First-principles data

[r2SCAN+rVV10] TiMo₂S₈ [C2/m]: density ρ = 3.623 g cm⁻³, average nearest-neighbor distance ⟨dNN⟩ = 2.273 Å, lattice constant a = 10.10 Å, length of lattice vector b = 7.069 Å, length of lattice vector c = 6.486 Å, ∠(a, c) of the conventional cell = 100.8 degrees
[r2SCAN+rVV10] WRh₇ [Fm3̄m]: ΔHf = -0.10 eV per atom
[optB88-vdW] SrCu₂GeSb₂ [P3̄m1], -2% biaxial strain in the (0001) plane: average DOS within approximately ±0.2 eV of the Fermi level = 0.118 states/eV per atom
[r2SCAN meta-GGA] Ni2PtCu4Al3 [P3m1], at 4 GPa: calculated VBM–CBM gap = 0.00 eV
[DFT (PBEsol)] HfTaO4 [P4/nmm]: average DOS within approximately ±0.4 eV of the Fermi level = 0.657 states/eV per atom
[r2SCAN meta-GGA] Ti₃Co₂PtSi₃ [Cm], +2% uniaxial strain along [001]: first-shell Pt bond distance (max.) = 3.026 Å, mean lateral strain ε_lat = -0.483 %
[SevenNet-0 (machine-learned potential)] YTaO₄ [P4̄m2] (remark: without LO-TO splitting): highest optical phonon frequency at Γ = 673 cm-1 [measured: YTaO4 (M fergusonite (monoclinic)): highest zone-centre phonon 825 cm⁻¹ (Raman-active modes only, Raman spectroscopy)]
[HISS] Fe₄ZnGa₃ [R3̄m] (remark: doubtful: the run may have ended in a false, metastable or unconverged electronic or spin state): average DOS within approximately ±0.2 eV of the Fermi level = 0.278 states/eV per atom, spin polarisation near the Fermi level = -40.31 %, maximum spin magnetic moment on a single atom = 2.844 μ_B
[DFT (PBEsol)] KBrF6 [R-3m]: atomic volume = 15.5 Å³ per atom
[DFT-LDA] Bi2Y2Te3S3 [Pm] (remark: doubtful: it includes the strain energy of another functional's geometry): ΔHf = -0.99 eV per atom
[DFT (PBEsol)] ordered Y₃Sc₀.₅In₀.₅N₄ [C2/m], +2% biaxial strain in the (001) plane: E_strained − E_unstrained = 12.05 meV atom⁻¹, mean in-plane stress (negative in compression) = 6.963 GPa
[r2SCAN meta-GGA] Fe2Si [P-62m] (remark: doubtful: two programs disagree under PBEsol): k at 589 nm = 3.717, k at 193 nm = 2.122
[rev-vdW-DF2] cinnabar (HgS) [P3₂21], at 1.5 GPa: atomic volume = 22.9 Å³ per atom [measured: HgS (P3221) at ambient pressure: volume 23.55 Å³/atom (diffraction)]
[HSE06 hybrid DFT] Tl₂ZnSnSe₄ [I4̄2m]: ΔHf = -0.55 eV per atom
[HSE06 hybrid DFT] BaAg₂GeSe₄ [I4̄2m]: ΔHf = -0.86 eV per atom
[DFT (PBEsol)] TiNbC [P-3m1], P-3m1 order with 25% unlike pairs: average DOS within approximately ±0.4 eV of the Fermi level = 0.768 states/eV per atom, energy difference ΔE with respect to the P3̄m1 arrangement having 12% dissimilar-atom pairs = 23.59 meV atom⁻¹